Within r2SCAN+U+rVV10, FOV (P21/m) is found to have an E_form of -2.8 eV atom⁻¹. Within DFT-r2SCAN, HgSe3Zn2 (Cmc21) is found to have an E_form of -0.6 eV atom⁻¹. Ti3O4 (I41md) was studied in r2SCAN+U, where its E_form equals -2.9 eV atom⁻¹. Cr4CuInS8 (F-43m) was studied in DFT-r2SCAN, where its E_form equals -1.0 eV atom⁻¹. Within DFT-r2SCAN, IK (P63/mmc) is found to have an E_form of -1.7 eV atom⁻¹. As measured, IK (Fm-3m) has a formation enthalpy of -327.7 kJ/mol (298 K, thermochemical tables). AlGaMgN4Si (I-4) was studied in r2SCAN+rVV10, where its E_form equals -1.3 eV atom⁻¹. S2TeZn3 (Cc) was studied in DFT-r2SCAN, where its E_form equals -0.8 eV atom⁻¹. Within DFT-r2SCAN, MoRe2Ti (R3m) is found to have an E_form of -0.3 eV atom⁻¹. S3Th2 (Pnma) was studied in DFT-r2SCAN, where its E_form equals -2.2 eV atom⁻¹. In the lab, it shows a formation enthalpy of -262 kcal/mol (298 K). Within r2SCAN+rVV10, InLaSe2 (Fd-3m) is found to have an E_form of -1.5 eV atom⁻¹. Within DFT-r2SCAN, Sc3Ge2Se3 (I4/mmm) is found to have an E_form of -1.4 eV atom⁻¹. In3Se4 (C2/m) was studied in DFT-r2SCAN, where its E_form equals -0.6 eV atom⁻¹.